PET-OMat-S (machine-learned potential) predicts that the (100) surface of Zn3SSeTe in Imm2 (10.1 Å film) has a surface energy per unit area of 0.26 J m⁻². MS1 gives the (100) surface of TlHgCl3 in Pnma (9.1 Å film) an ionisation energy of 6.84 eV. OFR2 gives Ti2GaGe3 in Amm2, #38 (remark: doubtful: it includes the strain energy of another functional's geometry) a formation energy from the elements of -0.46 eV/atom. SCAN predicts that Ge-site Fe (Fe_Ge) in alpha-quartz GeO2 in P3_121, #152 (1 in 9) (remark: doubtful: it includes the strain energy of another functional's geometry) has a substitutional energy of 2.07 eV. HSE06+D3 predicts that a sheet of GaTe in R-3m (3 layers) has a cleavage energy Ecl of 0.19 J m⁻². LDA+U gives a two-dimensional crystal of VOCl in Pmmn, #59 (2 layers) a net spin moment of 0.67 Bohr magnetons per atom. r²SCAN gives Ba-site Sr (Sr_Ba) in BaCu in R-3m, #166 (1 in 14) a DOS near EF (about ±0.4 eV) of 0.754 states/eV per atom. r²SCAN+rVV10 gives the (001) face of LiMnF4 in P2_1/c, #14 (13.1 Å film) a CBM depth below vacuum of 5.34 eV. HSEsol predicts that the (11-20) surface of hexagonal CsVCl3 in P63/mmc (7.2 Å film) (remark: not the ground state; doubtful: it includes the strain energy of another functional's geometry) has a surface energy per unit area of 0.15 J m⁻². HSE gives the (001) face of NbGa in I4_1/amd, #141 (14.8 Å film) a calculated electronic band gap of 0.00 eV. MS1 predicts that a neutral interstitial B atom (B_i) in Sr5Cu2O8 in I4/mmm, #139 (45-atom cell) (remark: doubtful: the moment doesn't fit the electron count, so bands are partly filled on this k-mesh) has a total magnetization of the cell of 0.778 μ_B and a max. atomic spin moment ms of 0.229 μ_B. r²SCAN predicts that In6ReSe7 in P1, #1 (far pair) (remark: doubtful: it includes the strain energy of another functional's geometry) has a pair association energy (negative favors association) of -0.112 eV. HSE06+D3(BJ) gives TiGeTe4 in Cmc2_1, #36 (remark: doubtful: it includes the strain energy of another functional's geometry) a formation energy from the elements of -0.44 eV/atom. In experiments on SrSnO3 (orthorhombic, Pnma), the optical gap is 3.88 eV (powder, UV-Vis reflectance). mBEEF gives cubic SrSnO3 in Pm-3m a calculated electronic band gap of 1.98 eV. N12 gives a neutral missing Y atom (v_Y) in rhombohedral Y2Fe17 (38-atom cell) a DOS near EF (about ±0.4 eV) of 1.182 states/eV per atom, a spin polarization near EF of -27.45 %, a total magnetization of the cell of 79.79 μ_B and a max. atomic spin moment ms of 2.675 μ_B. Experimentally, NiMoO4 (C2/m) has an ordered moment of 1.62 μB (for Ni, 1.5 K, neutron powder diffraction). LDA gives wolframite-type NiMoO4 (remark: not the ground state) a max. atomic spin moment ms of 1.484 μ_B. vdW-DF2 gives Cs4CrSe4 in I-42m, #121 a net spin moment of 0.22 Bohr magnetons per atom. r²SCAN gives the (10-10) face of Y3PtZn3Si2 in P-62m, #189 (17.6 Å film) an avg. NN distance rNN of 2.701 Å, a film thickness measured between the outermost atomic centers of 16.68 Å and a smallest interatomic separation of 2.596 Å. GGA-PBEsol gives TiV4Cr in C2/m, #12 (remark: without LO-TO splitting) a highest optical phonon frequency at Γ of 280 cm⁻¹. r²SCAN gives D019 WCo3 in P63/mmc a DOS near EF (about ±0.4 eV) of 0.600 states/eV per atom, a spin polarization near EF of -1.47 % and a max. atomic spin moment ms of 0.745 μ_B. AM05 predicts that the (101) face of scheelite-type YVO4 (4.6 Å film) has a CBM depth below vacuum of 3.16 eV. r²SCAN+rVV10 predicts that Nb-site Ta (Ta_Nb) in NbMoSeTe3 in P3m1, #156 (1 in 4) has an a-axis lattice constant of 3.561 Å, a lattice constant c of 13.86 Å, an average bond length at the dopant site (6 nearest neighbors) of 2.694 Å and a per-atom volume change ΔV/V0 of -0.009 %. PBEsol+DMFT gives Li14Cu2O9 in P-3, #147 a maximum long-time d-shell magnetic moment in the paramagnetic phase of 0.927 μ_B and an instantaneous d-shell moment (maximum over sites) of 0.968 μ_B. r²SCAN predicts that Ag substituting for Cu (next to 4 Al, 1 Cu and 3 Ni) in Ni3Cu3Al2 in R3m (1 in 12) has a DOS near EF (about ±0.4 eV) of 0.523 states/eV per atom.